According to BEEF-vdW, SrPdH2 (R-3m) has a volume of 18.1 Å³/atom.
According to r²SCAN, Mg1 O4 Se1 (Pmn2_1) has a hole mass (harmonic mean over directions) of 2.450 m_e.
According to PBEsol, Al6 Y1 Zr2 (P6/mmm) has a formation energy of -0.47 eV/atom.
At the HSE06 level, As1 Bi2 P1 Rb4 Sr4 (I4mm) shows a density of 3.889 g/cm³, a mean distance to the nearest neighbour of 3.299 Å, a lattice constant a of 7.860 Å, a lattice constant c of 16.82 Å and a mean distance from the Rb site to its first shell of neighbours of 4.266 Å.
At the HSE06 level, As1 Ga6 P2 Sb3 (P3m1) shows a theoretical band gap of 0.19 eV.
At the PBEsol level, ordered CGe3.5Si1.5 (P3m1) shows a density of states within about 0.4 eV of the Fermi level of 0.157 states/eV per atom, a shear modulus (Hill average) of 48.77 GPa, a Young's modulus (Hill average) of 123.7 GPa, an elastic constant C11 of 139.8 GPa, an elastic constant C12 of 65.30 GPa and an elastic constant C13 of 42.59 GPa.
According to HSE06, Al1 Ca4 Ga2 (R-3m) has a theoretical band gap of 0.00 eV.
At the LDA level, Ga2 S1 Se2 (I4_1md) shows a formation energy of -0.59 eV/atom.
According to r²SCAN, Bi1 O6 Sb1 Sr2 (R-3) has a lowest optical phonon at the zone centre (negative if imaginary) of 68.95 cm⁻¹.
According to SOGGA, CaMgAgEu (F-43m) (remark: not the ground state) has a volume of 26.9 Å³/atom.
According to HSEsol, SrBaNI (P-6m2) has a theoretical smallest direct gap of 2.456 eV.
According to PBEsol, Pb2SeS3 (Pm) has a formation energy of -0.27 eV/atom.
Experimentally, unstrained ZnO (wurtzite, P63mc) has a band gap of 3.44 eV (single crystal, 10 K, photoluminescence). At the B1WC level, body-centered tetragonal ZnO ([001] axis strained uniaxially by +1.6%) shows a theoretical smallest direct gap of 2.228 eV.
According to MACE-MPA-0 (machine-learned potential), β-BaHfP2O8 has a volume of 15.7 Å³/atom.
Experimentally, Bi1 Li1 Mg1 (antifluorite type, F-43m) has a band gap of 0.4 eV. At the PBE0 level, Bi1 Li1 Mg1 (P6_3mc) shows a theoretical smallest direct gap of 1.277 eV.
At the rVV10 level, Mo2 S2 Se1 Te1 (Cm) shows a bulk modulus of 52 GPa.